Formula  Symmetry  Method  Remark  Result  experimental value
ordered Ba0.2Ca0.8Se  R-3m  HSE06  -  theoretical smallest valence-to-conduction band separation at the same k-point 3.45 eV  -
KTe2  C2/c  r2SCAN  -  theoretical smallest valence-to-conduction band separation at the same k-point 0.23 eV  -
Mg4N12TeV6  I-43m  HSE06  -  theoretical smallest valence-to-conduction band separation at the same k-point 2.28 eV  -
ordered PbAs0.25P0.75  P-3  HSE06  -  theoretical smallest valence-to-conduction band separation at the same k-point 0.99 eV  -
CuOTl  Cccm  r2SCAN+U  -  theoretical smallest valence-to-conduction band separation at the same k-point 1.05 eV; theoretical electronic band gap E_g with SOC included 0.83 eV  -
HfSe3  P21/m  HSE06+D3  -  theoretical smallest valence-to-conduction band separation at the same k-point 1.04 eV; mass density 7.75 g/cm^3; E_compound − E_competing phases -58 meV/atom  -
As2Cu3Li3S8  P-4  HSE06  -  theoretical smallest valence-to-conduction band separation at the same k-point 1.84 eV  -
F6Na3Sc  Ia-3  HSE06  -  theoretical smallest valence-to-conduction band separation at the same k-point 8.82 eV; mass density 2.68 g/cm^3; E_compound − E_competing phases -19 meV/atom  F6Na3Sc (β, P21/c): density 2.87 g/cm³ (X-ray density, X-ray diffraction)
LiNbO3  P63  HSE06  -  theoretical smallest valence-to-conduction band separation at the same k-point 4.99 eV; theoretical electronic band gap E_g with SOC included 4.91 eV; mass density 4.95 g/cm^3; E_compound − E_competing phases 68 meV/atom  LiNbO3 (R3c): smallest direct gap 4.0 eV (single crystal, 298 K, direct transition), band gap 4.0 eV (approximate); LiNbO3 (trigonal, R3c): density 4.64 g/cm³ (X-ray density)
SnGeS2  Cmcm  HSE06  -  theoretical smallest valence-to-conduction band separation at the same k-point 1.26 eV  -
PdPtS2  P42/m  HSE06  -  theoretical smallest valence-to-conduction band separation at the same k-point 1.00 eV; mass density 8.87 g/cm^3; E_compound − E_competing phases 34 meV/atom  -
Ga2In2SnTe4  C2  HSE06  -  theoretical smallest valence-to-conduction band separation at the same k-point 1.35 eV  -
GeMgS2  P-3m1  HSE06+D3  -  theoretical smallest valence-to-conduction band separation at the same k-point 0.83 eV; mass density 3.73 g/cm^3; E_compound − E_competing phases 98 meV/atom  -
zircon-type LuO4V  I41/amd  HSE06  -  theoretical smallest valence-to-conduction band separation at the same k-point 4.59 eV; mass density 6.26 g/cm^3; E_compound − E_competing phases -192 meV/atom  band gap 3.8 eV (single crystal), density 6.23 g/cm³ (zircon type)
TbNbO4  I41/amd  HSE06  4f levels left out  theoretical smallest valence-to-conduction band separation at the same k-point 5.70 eV  -
Sn3GeS4  R3  r2SCANh  -  theoretical smallest valence-to-conduction band separation at the same k-point 2.01 eV; theoretical electronic band gap E_g with SOC included 1.95 eV; mass density 4.65 g/cm^3; E_compound − E_competing phases 41 meV/atom  Ge0.25Sn0.75S (Pnma): smallest direct gap 1.31 eV (nanostructure, diffuse reflectance), band gap 1.27 eV (nanostructure, diffuse reflectance)
S2SeSrZr  Pnma  r2SCANh  -  theoretical smallest valence-to-conduction band separation at the same k-point 1.80 eV; theoretical electronic band gap E_g with SOC included 1.72 eV; mass density 4.32 g/cm^3; E_compound − E_competing phases 33 meV/atom  -
BiInS4Tl2  R-3m  HSE06  -  theoretical smallest valence-to-conduction band separation at the same k-point 1.18 eV  -
Cu2SiO3  Cmc21  HSE06  -  theoretical smallest valence-to-conduction band separation at the same k-point 3.06 eV; mass density 4.44 g/cm^3; E_compound − E_competing phases 121 meV/atom  -
AlS3Si  R-3  HSE06  -  theoretical smallest valence-to-conduction band separation at the same k-point 3.45 eV  -
Ge4MgTe5  R-3m  HSE06  -  theoretical smallest valence-to-conduction band separation at the same k-point 0.75 eV  -
ordered CdSe1.5S0.5  Cm  HSE06  -  theoretical smallest valence-to-conduction band separation at the same k-point 2.16 eV  -
Ge2Te3  R-3  HSE06  -  theoretical smallest valence-to-conduction band separation at the same k-point 1.30 eV  -
MgMo3Te4I4  R3m  HSE06  -  theoretical smallest valence-to-conduction band separation at the same k-point 1.17 eV  -